monoclinic Berthollet's salt
functional: PET-MAD (a learned potential that was trained on r²SCAN), at its own relaxed structure and not DFT's
ΔEf: -0.81 eV atom⁻¹
measured: formation enthalpy -397.7 kJ/mol (298.15 K, National Bureau of Standards evaluation of thermochemical measurements)